We ran r2SCAN on LaOsGe3 (I4mm, no. 107) and found that its ρ is 9.01 g cm⁻³, its formation energy with respect to competing phases is -61 meV/atom, its cohesive energy per atom is 5.30 eV per atom and its electronic DOS g(EF) is 0.38 per eV per atom.
When the rock-salt rubidium iodide (311) surface (Fm-3m, no. 225) is calculated with r2SCAN, the surface formation energy is 0.19 J/m^2.
When KUBr6 (R-3, no. 148) is calculated with r2SCAN+rVV10, the total magnetic moment per atom is 0.00 μ_B/atom.
We ran r2SCAN+D4 on zinc-blende aluminum arsenide (F-43m, no. 216) and found that its B0 is 78 GPa. In experiments on it, the bulk modulus is 74 GPa (X-ray diffraction in a diamond anvil cell).
When ordered GaSb0.5P0.5 (I-42d, no. 122) is calculated with evGW0, the calculated band gap is 1.80 eV.
We ran PBE0 on Ca3La2Ag3BiF18 (P3, no. 143) and found that its enthalpy of formation is -3.27 eV per atom.
We ran r2SCAN on U2ScNi9 (R3m, no. 160) and found that its mean E_vac for a set of vacancies is 1.04 eV.
We ran HSE06 on ScNbNi2Sn2 (R3m) and found that its calculated direct gap Eg^dir is 1.36 eV.